Simulation summary

Si4C3Ge in No. 160 by rev-vdW-DF2 → formation enthalpy 0.0 eV atom⁻¹
ordered Mg0.5Zn0.5Te in No. 160 by DFT-LDA → B_0 46 GPa
ordered Sc0.8Al0.2N in No. 71, +1.5% biaxial strain in the (001) plane by MACE-MPA-0 (machine-learned potential) → strain energy per atom 7.092 meV atom⁻¹, mean in-plane stress σ_∥ (positive = tensile) 6.773 GPa
B2NSb in No. 160 by PET-OMat-S (machine-learned potential) → formation enthalpy 0.7 eV atom⁻¹
ordered W0.25Mo0.75S2 in No. 25, +1% biaxial strain in the (010) plane by r2SCAN+rVV10 → hole eff. mass (directional harmonic avg.) 0.685 m₀, strain energy per atom 3.063 meV atom⁻¹, mean in-plane stress σ_∥ (positive = tensile) 2.841 GPa
Cs4BiTaCl12 in No. 166, -0.5% biaxial strain in the (0001) plane by PW91 → hole eff. mass (directional harmonic avg.) 3.275 m₀
cubic SrTiO3 in Pm-3m, +1.5% uniaxial strain along [111] by MACE-MPA-0 (machine-learned potential) → mean atomic volume 12 Å3/atom [observed: unstrained SrTiO3 (Pm-3m): volume = 11.91 Å³/atom (diffraction)]
MoSTe, 2D form by DFT (r2SCAN) (remark: doubtful) → CBM depth below vacuum 5.0 eV
Cu3As in No. 221 by DFT-LDA → computed band gap E_g 0.0 eV
TlTi5S8 in No. 12, +2.4% biaxial strain in the (001) plane by GFN1-xTB (tight binding) → electronic density of states near the Fermi level (within about 0.4 eV) 2.275 states/eV per atom, strain energy per atom 5.418 meV atom⁻¹, mean in-plane stress σ_∥ (positive = tensile) 1.806 GPa
SrBeTiPb2 in No. 129, -0.75% biaxial strain in the (001) plane by DFT (PBEsol) → spin polarization near the Fermi level -12.69 %
In2Ga3AlP6 in Cm, -0.8% biaxial strain in the (100) plane by PET-MAD-S 1.6 (machine-learned potential) → mean atomic volume 22 Å3/atom
MoVP2I2 in No. 187, at 0.5 GPa by DFT-LDA → electronic density of states near the Fermi level (within about 0.2 eV) 1.066 states/eV per atom, spin polarization near the Fermi level 42.11 %, largest local spin magnetic moment μ_spin 1.236 Bohr magnetons
C5Si in No. 156, +0.75% biaxial strain in the (0001) plane by PET-OMat-S (machine-learned potential) → strain energy per atom 1.777 meV atom⁻¹, mean in-plane stress σ_∥ (positive = tensile) 5.144 GPa
wurtzite AlP in P63mc, -3.6% biaxial strain in the (11-20) plane by DFT-LDA (remark: without LO-TO splitting) → highest-frequency Γ mode without LO–TO splitting 460 1/cm
ordered In0.25Ga0.75N in No. 8 by DFT-LDA → CBM effective mass 0.11 m₀
B6As5N in P31m by GFN1-xTB (tight binding) → mean atomic volume 12 Å3/atom
MgCd3Zn2O6 in Cm by DFT (PBE) → mean atomic volume 14 Å3/atom
ZnAl2Te4, sheet by MS2 (remark: doubtful) → work function φ 3.4 eV
Mg2HfZrO6 in No. 123 by MACE-MPA-0 (machine-learned potential) → lowest optical phonon frequency at Γ (imaginary shown as negative) -235.0 1/cm
Cr2OSeI2 in No. 25 by r2SCAN+rVV10 → electronic density of states near the Fermi level (within about 0.2 eV) 0.299 states/eV per atom, spin polarization near the Fermi level 90.35 %, largest local spin magnetic moment μ_spin 3.228 Bohr magnetons
InAuO in No. 93 by DFT (r2SCAN) → volumetric mass density 8.771 g cm⁻³, average nearest-neighbor distance 2.124 Å, a-axis lattice constant 7.379 Å, c-axis lattice parameter 4.559 Å
CuMnTe2 in No. 166 by SevenNet-0 (machine-learned potential) → second-order elastic constant C44 29.12 GPa, Poisson's ratio (Hill) 0.326, aggregate compressional wave velocity V_P 3.657 km/s, isotropic aggregate V_S 1.858 km/s, Debye temperature from elastic constants 221.9 K
PdNi7Ge7Si in Pm by MS2 (remark: doubtful: it includes the strain energy of another functional's geometry) → formation enthalpy -0.4 eV atom⁻¹